Computed values

| Formula | Space group | Case | Functional | Remark | Result | experimental value |
|---|---|---|---|---|---|---|
| CuAlSnTe4 | I-4 | - | DD-RSH-CAM | - | calculated VBM–CBM gap 1.03 eV | - |
| GaAl2As2Bi | I-4m2 | - | GGA-PBEsol | - | elastic modulus C33 90.71 GPa; elastic modulus C44 39.66 GPa; VRH Poisson's ratio 0.267; polycrystalline longitudinal elastic wave velocity v_l 4.433 km/s; v_t (polycrystal) 2.499 km/s; θ_D from the mean sound velocity 280.9 K | - |
| Tl3VSe4 | I-43m | +4.5% biaxial strain in the (111) plane | GGA-PBEsol | - | lowest q = 0 optical phonon frequency ν_opt (minus sign if imaginary) 28.96 cm⁻¹; relative permittivity ε_r (electronic contribution, averaged over directions) 9.647; n_∞ (orientational average) 3.106 | - |
| VIrAl2 | P4/mmm | - | HSE | - | electronic DOS in a window of about ±0.2 eV centered on the Fermi energy 0.483 states/eV per atom; ⟨v_F⟩ 5.103 10⁵ m/s | - |
| Cu3RhAl4 | Im-3m | - | PET-OMat-S (machine-learned potential) | - | Hill-averaged shear modulus G_H 42.58 GPa; Young's modulus (Voigt–Reuss–Hill average) 115.5 GPa; frequency of the highest optical mode at Γ in the computed cell 322.5 cm⁻¹; VRH Poisson's ratio 0.356 | - |
| SrZn3O4 | Pm-3m | - | MACE-MPA-0 (machine-learned potential) | - | compression modulus 138 GPa | - |
| LaLuCu2O4 | P-3m1 | - | GGA-PBEsol | - | compression modulus 119 GPa | - |
| La2AuAg3 | Pmm2 | at 2 GPa | GGA-PBEsol | - | atomic volume 22.6 Å³ per atom | - |
| RbCu3TeSe | P3m1 | - | GGA-PBEsol | - | lowest q = 0 optical phonon frequency ν_opt (minus sign if imaginary) 52.81 cm⁻¹ | - |
| Ca6Se3Te2S | C2/m | - | mBJ | doubtful | conduction-band effective mass 0.45 m_0 | - |
| YInN2 | P3m1 | - | GGA-PBEsol | - | lowest q = 0 optical phonon frequency ν_opt (minus sign if imaginary) 103.6 cm⁻¹ | - |
| ScPS2 | Cm | - | GGA-PBEsol | - | mean bond length between the P site and its 4 nearest neighbours 2.499 angstrom | - |
| NiSn | P63/mmc | - | r²SCAN | - | length of lattice vector a 3.947 angstrom; unit-cell edge length c 5.041 angstrom; crystal density 8.664 g cm⁻³; average nearest-neighbour interatomic distance 2.562 angstrom; average distance from Ni to its 8 nearest neighbors 2.583 angstrom | a = 4.089, c = 5.184 Å (NiAs type) |
| ordered Cs1.5Rb0.5CuP | Pm | -3.6% biaxial (100) strain at constant perpendicular cell length | GGA-PBEsol | - | lowest q = 0 optical phonon frequency ν_opt (minus sign if imaginary) 47.15 cm⁻¹ | - |
| H4SnNCl3 | R3 | at p = 1.5 GPa | HSE06+D3 | - | lowest q = 0 optical phonon frequency ν_opt (minus sign if imaginary) 55.56 cm⁻¹ | - |
| Ti3NbMoAl3 | P4mm | - | r²SCAN | - | enthalpy of formation -0.25 eV per atom | - |
| TiGa | P4/mmm | - | PET-OMAD-S (machine-learned potential) | - | enthalpy of formation -0.13 eV per atom | - |
| TaRuIrRh | Pmmm | on the lattice of TaRuIrCo | GGA-PBEsol | - | electron-phonon resistivity at 300 K 7.8 μΩ·cm | - |
| ordered Ga0.25Al0.75N | P3m1 | - | HSEsol | - | calculated VBM–CBM gap 4.67 eV | Ga0.25Al0.75N (alloy, wurtzite, P63mc): band gap 5.25 eV (film, 300 K, deep-UV photoluminescence) |
| In2TeS | Pmn21 | +2% uniaxial strain along [001] | GGA-PBEsol | doubtful: it relaxed to a cell whose proportions differ from the given one's by over 8% | lowest q = 0 optical phonon frequency ν_opt (minus sign if imaginary) 33.16 cm⁻¹; relative permittivity ε_r (electronic contribution, averaged over directions) 15.87; n_∞ (orientational average) 3.984 | - |
| PdAl2 | Fm-3m | applied [110]–[001] shear of +4.5% | EAM (force field) | without LO-TO splitting | highest phonon wavenumber at q = 0 (without LO–TO splitting) 222 cm⁻¹ | - |
| InB4PSbAs3 | P1 | - | r²SCAN | - | relative permittivity ε_r (electronic contribution, averaged over directions) 11.92; n_∞ (orientational average) 3.453 | - |
| MoSi5C6 | P3m1 | - | GFN1-xTB (tight binding) | without LO-TO splitting | highest phonon wavenumber at q = 0 (without LO–TO splitting) 787 cm⁻¹ | - |
| ordered Sn0.25Ge0.125Si0.625 | Pm | - | HSE | - | calculated VBM–CBM gap 0.43 eV | - |
| PdAu2Zn | I-4m2 | - | BEEF-vdW | - | electronic DOS in a window of about ±0.2 eV centered on the Fermi energy 0.263 states/eV per atom; ⟨v_F⟩ 10.64 10⁵ m/s; polarization-averaged intraband plasma energy 6.905 eV; bare in-plane plasma frequency ω_p,ab 6.066 eV; bare c-axis plasma frequency ω_p,c 8.332 eV; direction-averaged ρλ 11.28 10⁻¹⁶ Ω m² | - |
| ordered Mg0.4Zn0.6Se | R3m | - | revM06 | - | calculated direct band gap 4.265 eV | - |
| anatase TiO2 | I41/amd | +1.5% uniaxial strain along [100], other dimensions held | HSE | - | calculated direct band gap 3.921 eV | unstrained TiO2 (anatase, I41/amd): smallest direct gap 3.5 eV |
| Lu2PdAl6 | P-3m1 | - | r²SCAN | - | crystal density 6.260 g cm⁻³; average nearest-neighbour interatomic distance 2.651 angstrom; length of lattice vector a 5.691 angstrom; unit-cell edge length c 5.846 angstrom; mean bond length between the Lu site and its 18 nearest neighbours 3.293 angstrom | - |
| SrLi2O2 | I4_1/amd | - | HSE | - | calculated direct band gap 4.799 eV | - |
| HfTiSi | Ima2 | - | GGA-PBEsol | - | atomic volume 16.7 Å³ per atom | - |
| ordered Cs0.5Rb0.5Te | Pmc2_1 | (001)-plane biaxial strain: +1% | PET-OMat-S+D3(BJ) (machine-learned potential) | - | atomic volume 41.8 Å³ per atom | - |
| ordered Mg0.5Hg0.5S0.25Se0.75 | P3m1 | - | HISS+SOC | - | atomic volume 26.5 Å³ per atom | - |